First-principles data

Calculations on Bi$_4$Pb$_7$Se$_{13}$ (C2/m) with r²SCAN+rVV10 yield a mean atomic volume of 29.1 A^3/atom. Measurements on it find a volume of 28.43 Å³/atom (100 K, diffraction).

With r²SCAN+U, we obtain for Na4NpO2(CO3)3 (Cc) a mean atomic volume of 12.4 A^3/atom.

With DFT (r2SCAN), we obtain for ScO (R$\bar{3}$m) a mean atomic volume of 14.2 A^3/atom.

With DFT (r2SCAN), we obtain for SrPt2B2C (I4/mmm) a mean atomic volume of 13.4 A^3/atom.

With DFT (r2SCAN), we obtain for WVCe$_2$N$_6$ (P2$_1$/c) a mean atomic volume of 11.7 A^3/atom.

With r²SCAN+U, we obtain for PuRb$_3$O$_4$ (P2/c) a mean atomic volume of 19.9 A^3/atom.

With r²SCAN+U, we obtain for CoCu$_2$YBa$_2$O$_7$ (Pmmm) a mean atomic volume of 13.4 A^3/atom.

Calculations on La5Ge3N9 (Aea2) with DFT (r2SCAN) yield a mean atomic volume of 15.4 A^3/atom.

With DFT (r2SCAN), we obtain for IrPtSn4 (P4/mmm) a mean atomic volume of 21.9 A^3/atom.

Calculations on SnPd$_6$Ba$_2$P (R$\bar{3}$m) with DFT (r2SCAN) yield a mean atomic volume of 22.2 A^3/atom.

With r²SCAN+rVV10, we obtain for AmZnCl$_4$ (I4$_1$/a) a mean atomic volume of 24.4 A^3/atom.

Calculations on AmSc$_2$Ra$_3$O$_9$ (P$\bar{3}$m1) with DFT (r2SCAN) yield a mean atomic volume of 15.3 A^3/atom.

With DFT (r2SCAN), we obtain for CdPd (P4/mmm) a mean atomic volume of 16.9 A^3/atom. Experiment gives CdPd (P4/mmm) a volume of 16.64 Å³/atom (diffraction).

Calculations on FeMnTlCl$_5$ (P$\bar{1}$) with r²SCAN+U+rVV10 yield a mean atomic volume of 24.9 A^3/atom.

With DFT (r2SCAN), we obtain for AmLuRa$_2$O$_6$ (Fm$\bar{3}$m) a mean atomic volume of 16.3 A^3/atom.

Calculations on GaRh$_3$Ca$_2$Ge$_4$ (P$\bar{4}$m2) with DFT (r2SCAN) yield a mean atomic volume of 18.2 A^3/atom.

Calculations on Li$_2$V$_2$O$_{11}$P$_2$ (P2$_1$2$_1$2) with DFT (r2SCAN) yield a mean atomic volume of 12.9 A^3/atom.

With DFT (r2SCAN), we obtain for Dy4B4O11F2 (C2/c) a mean atomic volume of 9.9 A^3/atom.

With DFT (r2SCAN), we obtain for PtRh$_3$Y$_2$ (R$\bar{3}$m) a mean atomic volume of 17.8 A^3/atom.

With DFT (r2SCAN), we obtain for Zn$_2$Co$_7$La$_3$ (R$\bar{3}$m) a mean atomic volume of 16.4 A^3/atom.

With DFT (r2SCAN), we obtain for AlZn$_3$Nb$_{12}$ (Pmmm) a mean atomic volume of 17.1 A^3/atom.

With DFT (r2SCAN), we obtain for InCuPdBa (R3m) a mean atomic volume of 25.8 A^3/atom.

With DFT (r2SCAN), we obtain for PdSr$_2$Na$_3$O$_6$ (C2/m) a mean atomic volume of 14.0 A^3/atom.

Calculations on RuCu$_2$BiO$_6$ (C2/c) with r²SCAN+U yield a mean atomic volume of 12.8 A^3/atom.